DFT results

According to BEEF-vdW, Ni2PtRu3 (P3m1, #156) has a volume of 13.5 Å³ per atom.
At the vdW-DF-cx level, pyrophanite (MnTiO3) (R-3) shows a largest spin moment on one atom of 4.295 μB. In experiments on MnTiO3 (R-3), the ordered moment is 4.55 μB (trigonal, for Mn, 4.2 K).
At the r2SCAN+D4 level, Al2B3N5 (I-4m2) (at 8 GPa) shows a lowest optical phonon at the zone centre (negative if imaginary) of 219.8 cm⁻¹, a mean electronic relative permittivity of 4.489, a long-wavelength refractive index (mean over directions) of 2.119 and a birefringence (extraordinary less ordinary index) of -0.015.
At the LDA level, NiPtCo2Cu2 (P4/mmm, #123) shows a density of states within about 0.2 eV of the Fermi level of 1.214 states/eV per atom, a spin polarisation near the Fermi level of -66.81 % and a largest spin moment on one atom of 1.664 μB.
At the HSE06 level, IrMoV2 (Fm-3m, #225) (remark: doubtful) shows a mean Fermi velocity of 3.342 10⁵ m/s.
According to PBEsol, InYSe2 (R-3m, #166) has an elastic constant C13 of 28.89 GPa, an elastic constant C33 of 80.64 GPa, an elastic constant C44 of 29.44 GPa, a Poisson's ratio (Hill average) of 0.251, a longitudinal speed of sound in a polycrystal of 3.716 km/s and a transverse speed of sound in a polycrystal of 2.142 km/s.
According to rVV10, MgCdZn2O4 (Pmm2) has a volume of 13.3 Å³ per atom.
According to LDA, AlCoIrHf (F-43m, #216) has a volume of 14.1 Å³ per atom.
At the EAM (force field) level, Ta3Cu2 (I4/mmm) (at 4 GPa) shows a volume of 15.3 Å³ per atom.
According to PET-OMAD-S (machine-learned potential), ZnIn6GeN8 (P-42m, #111) has a bulk modulus of 137 GPa.
According to r²SCAN, IrLiRb2F6 (Fm-3m, #225) has a mean lattice thermal conductivity at 300 K of 1.433 W/(m K) and a mean lattice thermal conductivity at 300 K with a single isotope of each element of 1.434 W/(m K).
According to LDA, ordered AlAs0.25Sb0.75 (P3m1, #156) has an elastic constant C33 of 124.5 GPa, an elastic constant C44 of 24.94 GPa, a Poisson's ratio (Hill average) of 0.278, a Vickers hardness (empirical estimate) of 4.715 GPa, a longitudinal speed of sound in a polycrystal of 4.895 km/s and a transverse speed of sound in a polycrystal of 2.715 km/s.
At the PET-OMat-S (machine-learned potential) level, HfBaS3 (Cmmm, #65) shows a lowest optical phonon at the zone centre (negative if imaginary) of 38.80 cm⁻¹.
According to SevenNet-0 (machine-learned potential), NdCoSi3 (I4mm) has a volume of 16.4 Å³ per atom.
According to HSE06, SnInAg (Pmc21, #26) has a density of states within about 0.4 eV of the Fermi level of 0.336 states/eV per atom.
At the PET-OMAD-S (machine-learned potential) level, InRhTiMg (F-43m, #216) shows a shear modulus (Hill average) of 31.92 GPa, a Young's modulus (Hill average) of 88.26 GPa, an elastic constant C11 of 144.9 GPa, an elastic constant C12 of 115.5 GPa, an elastic constant C44 of 53.28 GPa and a Poisson's ratio (Hill average) of 0.383.
At the Stillinger-Weber (force field) level, Cd2SeTe (Pmn21) shows a volume of 30.7 Å³ per atom.
At the PBEsol level, Zn7Sn3 (C2/m) shows a density of states within about 0.2 eV of the Fermi level of 0.339 states/eV per atom.
According to MACE-MPA-0 (machine-learned potential), Cu2HgSnTe2Se2 (Fmm2) has a volume of 28.4 Å³ per atom.
At the r²SCAN level, CuGdOSe (P4/nmm, #129) (+2.25% uniaxial strain along [100], other dimensions held) shows a net moment of 1.75 μB per atom.
According to HSE06, PbKCsF6 (P3m1, #156) has a computed smallest direct gap of 5.676 eV.
According to r²SCAN, AgPdY2 (P4/mmm, #123) has a mean Fermi velocity of 6.161 10⁵ m/s.
At the HSE06 level, Zn3HgCd3Te7 (R3m, #160) shows a computed smallest direct gap of 1.124 eV.
At the r2SCAN+D3(BJ) level, rock-salt HgO (Fm-3m) (remark: doubtful: two programs disagree under rev-vdW-DF2) shows a volume of 14.3 Å³ per atom. Experimentally, HgO (Imm2) has a volume of 16.13 Å³/atom (diffraction).